Formula & Space group & System & Theory & Result & experiment \\
\hline
tetragonal LuSF & P4/nmm, no. 129 & - & HSE & mean atomic volume 15.5 Å^3/atom & LuSF (R-3m): volume = 18.72 Å³/atom (diffraction) \\
monoclinic AuKP₂ & Cm, no. 8 & - & GGA-PBEsol & shear modulus (VRH average) 13.29 GPa; E_Hill 35.06 GPa; VRH Poisson's ratio 0.320; longitudinal acoustic velocity (polycrystalline average) 3.224 km s⁻¹; polycrystalline transverse sound velocity 1.660 km s⁻¹ & - \\
hexagonal AlSc₃O & P6₃/mmc, no. 194 & - & r²SCAN & phonon-limited basal-plane resistivity at 300 K 163.6 micro-ohm cm; phonon-limited resistivity along the c axis at 300 K 45.11 micro-ohm cm; total EPC strength λ 0.428; electronic mean free path at T = 300 K 2.090 nm & - \\
monoclinic Al₂Ag₂Mg & C2/m, no. 12 & 3 GPa & r²SCAN & lattice parameter a 13.13 angstrom; unit cell dimension b 4.424 angstrom; c 2.969 angstrom; mass density 5.798 g/cm^3; avg. NN distance r_NN 2.698 angstrom; minimum first-shell distance around Ag 2.630 angstrom & - \\
triclinic disodium diselenide (NaSe) & P1̄, no. 2 & - & r²SCAN & mean atomic volume 27.7 Å^3/atom & - \\
trigonal SnAlTe₃ & P3̄1m, no. 162 & - & SCAN & m_e* 0.10 m_0 & - \\
orthorhombic PtCoB₂ & Amm2, no. 38 & - & HSE & polycrystalline transverse sound velocity 2.359 km s⁻¹; elastic-constant Debye temperature T_D 381.0 K & - \\
zinc blende Si₀.₅Ge₀.₅ & F4̄3m, no. 216 & - & WC & mean atomic volume 21.4 Å^3/atom & - \\